Computed values

1. BaPbSn2F8 (space group Imm2): DFT-PBEsol hole eff. mass (directional harmonic avg.) 2.250 mₑ, Voigt–Reuss–Hill shear modulus 17.25 GPa, E_Hill 45.63 GPa, largest normal-mode wavenumber at the simulation cell's Brillouin-zone center 344.6 1/cm, enthalpy of mixing ΔH_mix from the Amm2 end members BaSnF4 and PbSnF4 1.556 meV per atom, isotropic Poisson ratio (VRH) 0.323
2. AuPbBi (space group #216): DFT-r2SCAN mean atomic volume 28.7 Å3/atom
3. Zr2ZnAl (space group #139): PET-MAD-S 1.6 (machine-learned potential) min. optical phonon freq. at Γ (imag. as negative) 146.5 1/cm
4. TaV3S4Se4 (space group #156): HSE06+D3(BJ) calculated bandgap energy 0.00 eV
5. Au4Ca4BiSb3 (space group #215): DFT-HSE06 aggregate compressional wave velocity V_P 3.553 km/s, speed of sound (shear waves, polycrystal) 1.948 km/s, θ_D from elastic constants 217.6 K
6. GeSbTe3 (space group #160): r2SCAN+rVV10 mean atomic volume 30.2 Å3/atom
7. ZrNiCuAl (space group #164): r2SCAN+rVV10 near-Fermi-level density of states (DOS, window half-width ≈ 0.2 eV) 0.476 states/eV per atom
8. magnesium metasilicate post-perovskite (space group #63): DFT-PBEsol (remark: without LO-TO splitting) top zone-centre optical mode 803 1/cm; vs experiment: MgSiO3 (R-3): highest zone-centre phonon = 802 cm⁻¹ (powder, 293 K, Raman spectroscopy)
9. Rb2NaIrO6 (space group #225): SevenNet-0 (machine-learned potential) (remark: without LO-TO splitting) top zone-centre optical mode 718 1/cm
10. PdPt3S4 (space group #69): PET-OMAD-S (machine-learned potential) formation energy -0.46 eV atom⁻¹
11. Ta7Mo (space group #65): DFT-HSE06 formation energy -0.06 eV atom⁻¹
12. ZrPd2O6 (space group #162), uniaxial [1-100] strain of -1%: DFT-HSE06 calculated direct gap E_g,dir 2.775 eV
13. ullmannite-type IrBiSe: DFT-HSE06 calculated bandgap energy 1.24 eV
14. PdGa (space group #221): DFT-PBEsol near-Fermi-level density of states (DOS, window half-width ≈ 0.4 eV) 0.347 states/eV per atom, largest normal-mode wavenumber at the simulation cell's Brillouin-zone center 194.7 1/cm
15. NbTi2C2N (space group #38): DFT-r2SCAN min. optical phonon freq. at Γ (imag. as negative) -33.63 1/cm
16. ScO2 (scandium dioxide) (space group #12), +3% strain along [100], no Poisson relaxation: DFT-PBEsol strain-induced change in total energy 9.946 meV per atom, σ_uniaxial (tensile > 0) 9.979 GPa
17. Ag2CdPbTe4 (space group #121): revTPSS near-Fermi-level density of states (DOS, window half-width ≈ 0.2 eV) 0.244 states/eV per atom
18. MnPd5 (space group P-62m): HISS (remark: not the ground state) min. optical phonon freq. at Γ (imag. as negative) 77.05 1/cm
19. Fr2K3Cl5 (space group #12): DFT-PBEsol (remark: doubtful) hole eff. mass (directional harmonic avg.) 1.840 mₑ
20. HfTa3Si2 (space group #42): DFT (LDA) near-Fermi-level density of states (DOS, window half-width ≈ 0.2 eV) 0.581 states/eV per atom
21. La3CuSnSe7 (space group #173), (0001) in-plane biaxial strain of +2.4%, no out-of-plane cell relaxation: DFT-PBEsol (remark: without LO-TO splitting) top zone-centre optical mode 252 1/cm
22. Ag2CuSn (space group #123), using the Pd2CuSn cell parameters: HISS+SOC near-Fermi-level density of states (DOS, window half-width ≈ 0.2 eV) 0.216 states/eV per atom, mean Fermi velocity ⟨v_F⟩ 13.70 10⁵ m/s
23. Li2CdSnSe2Te2 (space group #5), using the Li2CdGeSe2Te2 cell parameters: DFT-r2SCAN min. optical phonon freq. at Γ (imag. as negative) 42.82 1/cm, mean clamped-ion dielectric constant 6.522, static refractive index n(0) averaged over directions 2.554
24. TeO2 (space group C2), -3% biaxial strain in the (100) plane: DFT-r2SCAN min. optical phonon freq. at Γ (imag. as negative) 112.3 1/cm, mean clamped-ion dielectric constant 4.516, static refractive index n(0) averaged over directions 2.125; vs experiment: unstrained TeO2 (alpha, tetragonal paratellurite, P41212): electronic permittivity = 5.38 (single crystal, along c, 300 K, FT-IR reflectance); unstrained TeO2 (phase not stated): refractive index = 2.26 (single crystal, at 630 nm, anomalous Bragg diffraction geometry)
25. LaCo3Cu2 (space group #191): DFT-HSE06 net magnetization 0.71 μB per atom
26. Ca4Sn6AlZn (space group #1): DFT-HSE06 mean atomic volume 26.7 Å3/atom
27. Ta3Au2 (space group #139): DFT-r2SCAN near-Fermi-level density of states (DOS, window half-width ≈ 0.2 eV) 0.567 states/eV per atom
28. MgZrN2 (space group #166), under biaxial strain of +1% in the (0001) plane: GW (G0W0@r2SCAN) calculated bandgap energy 1.90 eV
29. Ta3Au (space group #123): PET-OMAD-S (machine-learned potential) mean atomic volume 17.4 Å3/atom; vs experiment: Ta3Au (Pm-3n): volume = 17.78 Å³/atom (diffraction)
30. TiMoSi3C5 (space group P3m1), +2% biaxial strain in the (0001) plane: vdW-DF3-opt2 near-Fermi-level density of states (DOS, window half-width ≈ 0.2 eV) 0.339 states/eV per atom, strain-induced change in total energy 11.86 meV per atom, average in-plane stress (tensile positive) 8.149 GPa
31. ordered SrBr0.25Cl1.75 (space group #215): DFT-r2SCAN formation energy -2.79 eV atom⁻¹
32. Cd2GeSiAs4 (space group #121): DFT (LDA) (remark: without LO-TO splitting) top zone-centre optical mode 379 1/cm